First-principles data

[PBEsol] TlRbO2 (space group R-3m, No. 166), carriers: electrons, per-atom: 0.1: superconducting Tc for n-type doping of 0.1 electrons/atom = 5.2 K, superconducting critical temperature Tc at an electron doping of 0.1 per atom (anisotropic theory) = 5.3 K, EPC constant λ for n-type doping of 0.1 electrons/atom = 0.60, logarithmic average phonon frequency ω_log at a doping of 0.1 electrons per atom = 20.5 meV
[PBE] SnZrTh (space group I4/mmm, No. 139): magnetic moment per atom = 0.0 Bohr magnetons per atom
[r2SCAN+rVV10] Pt2B (space group P63/mmc): signed spin polarisation of the current (majority +, minority −) = 0.0 %, vF (rms) = 5.45 10⁵ m/s, minimum plasma energy ħω_p over all directions = 5.61 eV, resistivity × mean free path (ρλ) = 8.5 10⁻¹⁶ Ω m², resistivity × electron MFP, best axis = 7.9 10⁻¹⁶ Ω m², resistivity scaling figure of merit ρ0 × λ (worst axis) = 10.1 10⁻¹⁶ Ω m²
[r2SCAN] α-sodium ferrite: volume = 11 Å^3/atom [measured: NaFeO2 (Pna21): volume = 13.60 Å³/atom (diffraction)]
[r2SCAN+rVV10] RbPo2 (space group I4/mmm, No. 139): calculated density = 6.32 g/cc, E_coh per atom = 2.51 eV/atom, N(EF) = 0.331 per eV per atom
[r2SCAN+rVV10] Hf2Cl7 (space group C2, No. 5): formation energy per atom = -2.1 eV/atom
[r2SCAN, from the Fermi surface] TiNiSi-type AlPdY: average unscreened plasma frequency = 3.48 eV
[r2SCAN] SrGa2P2 (space group P63/mmc): magnetic moment per atom = 0.0 Bohr magnetons per atom
[r2SCAN] Ir2RbP2 (space group I4/mmm, No. 139): phonon-limited resistivity along the most conductive direction at room temperature = 15.64 μΩ cm, maximum-to-minimum directional resistivity ratio = 10.72, electrical resistivity due to phonon scattering at 77 K, calculated with Ziman's formula and the r2SCAN functional = 3.11 μΩ cm, r2SCAN phonon-limited TCR at room temperature = 0.385 % per K, r2SCAN Drude scattering time τ at room temperature = 18.2 fs, plasma energy ħω_p (r2SCAN) = 3.47 eV
[the Bethe-Salpeter equation for an X-ray absorption spectrum (on r2SCAN's bands)] lithium borohydride (space group P4_2/mnm, No. 136): BSE absorption cross-section at the first Li K-edge peak = 12.1 Mb
[r2SCAN] Ca(ClO2)2 (space group C2/m): ε∞ = 2.74
[r2SCAN+rVV10] disulfur dibromide (space group Aea2, No. 41): formation energy per atom = -0.1 eV/atom
[r2SCAN] KTlSe2H2 (space group I4/m, No. 87): magnetic moment per atom = 0.0 Bohr magnetons per atom
[r2SCAN+rVV10] ZrBrCl (space group P-3m1, No. 164): calculated density = 4.94 g/cc, energy relative to competing phases = 10 meV per atom, E_coh per atom = 4.69 eV/atom
[r2SCAN, from the optical spectrum] Al8CuPt3 (space group P4/mmm, No. 123): ωp,intra = 7.24 eV
[r2SCAN+rVV10] GeIr2Se2S (space group P2_1, No. 4): magnetic moment per atom = 0.0 Bohr magnetons per atom